hafnium titanate(001) surface (P2/c, #13), 10.1 Å slab
functional: DFT-HSE06
calculated smallest direct gap: 3.812 eV

zirconium cobalt trihydride(100) surface (Cmcm, #63), 3.5 Å slab
functional: DFT-PBE
distance between the film's outermost nuclei: 2.229 Å
shortest distance between two atoms: 1.646 Å

Hf1 Mo1 N2 (P-6m2, #187), neutral molybdenum-site vacancy, 32 atoms per supercell
functional: DFT-PBEsol
density of states within about 0.4 eV of the Fermi level: 0.447 states/eV per atom

Al3 Cu1(010) surface (C2/m, #12), 7.0 Å slab
functional: PET-OMAD-S (machine-learned potential)
surface energy: 1.14 J/m²

Al3 As3 In1 P1 (Cm, #8), cadmium dopant on an indium site, 1-in-4 replacement
functional: DFT-PBEsol
substitution energy: 1.00 eV

C2 Mo1 N2 Ti2 W1 (Pm, #6)
functional: DFT-PBEsol
calculated band gap: 0.00 eV

Mn5Si3-type pentatitanium trisilicide, germanium dopant on a silicon site, 16.7% Ge doping
functional: DFT-PBE
density of states within about 0.4 eV of the Fermi level: 0.724 states/eV per atom

ZrSnSe4 (P2/m), sheet, 1 layer
functional: SevenNet-0 (machine-learned potential)
remark: doubtful: it includes the strain energy of another functional's geometry
formation energy: -0.86 eV per atom

magnesium germanium nitride (R-3m, #166), silver dopant on a magnesium site, 1-in-7 replacement
functional: revTPSS
net spin moment of the cell: 1 μB
largest spin moment on one atom: 0.251 μB

Ge1 Si9 (Cm, #8), neutral silicon-site vacancy (site 8 of 9), 30-atom host supercell, Ge-rich regime
functional: DFT-PBE
remark: doubtful
formation energy: 3.46 eV

Ba1 Pt1 Si3 (I4mm, #107), cobalt dopant on a platinum site, 1-in-5 replacement
functional: DFT-PBEsol
substitution energy: 1.38 eV

β-trisilicon tetranitride, neutral nitrogen-site vacancy (site 2 of 2), 28 atoms per supercell
functional: DFT-PBE
calculated widest gap near the Fermi level: 2.283 eV
calculated gap between filled and empty levels: 0.000 eV
measured: undoped Si3N4 (amorphous): band gap = 5.0 eV (298 K)

Fe7 Zn1 (Im-3m, #229), far configuration
functional: AM05
density of states within about 0.4 eV of the Fermi level: 0.829 states/eV per atom
spin polarisation near the Fermi level: -2.67 %
net spin moment of the cell: 32.96 μB
largest spin moment on one atom: 2.367 μB

NaBiS2 (I41/amd)
functional: DFT-r2SCAN
hole mass (harmonic mean over directions): 0.146 m_e

Al3 As2 O12 P1 (C2, #5)
functional: DFT-PBE
remark: doubtful: it includes the strain energy of another functional's geometry
formation energy: -2.12 eV per atom

Ga1 In1 Se2 (P-3m1, #164), two-dimensional crystal, layer count 3
functional: HSE06@PBE
remark: doubtful
ionization potential: 5.88 eV

W2MoS3Se3, P substituting for Se (site 3 of 3) in a sheet, 16.7% P
functional: DFT-PBE
remark: doubtful: the moment doesn't fit the electron count, so bands are partly filled on this k-mesh
net spin moment of the cell: 0.524 μB
largest spin moment on one atom: 0.082 μB

chalcopyrite AISe(110) surface (I-42d, #122), 12.9 Å slab
functional: DFT-r2SCAN
electron affinity: 4.66 eV

La1 Sb1 Te1(100) surface (P4/nmm, #129), 8.8 Å slab
functional: DFT-PBE
mean distance to the nearest neighbour: 3.073 Å
distance between the film's outermost nuclei: 7.349 Å
shortest distance between two atoms: 2.961 Å

GeSnSSe (R3m), (11-20) surface, 8.0 Å film
functional: HSE06@PBE
calculated band gap: 1.24 eV

K4ZnP2 (R-3m), (11-20) surface, 11.3 Å film
functional: DFT (LDA)
ionization potential: 2.92 eV

diamond cubic elemental silicon(111) surface (Fd-3m, #227), H-capped slab of thickness 9.5 Å
functional: DFT-HSE06
calculated band gap: 1.82 eV
measured: bulk Si (diamond cubic, Fd-3m): band gap = 1.1 eV

Ge1 Sb2 Se4 (R3m, #160), sulfur dopant on a selenium site (next to 6 Sb), 1-in-16 replacement
functional: r²SCAN+rVV10
remark: doubtful: it includes the strain energy of another functional's geometry
substitution energy: -0.07 eV

C1 Ge3 (P-3m1, #164)
functional: DFT (LDA)
density of states within about 0.4 eV of the Fermi level: 0.149 states/eV per atom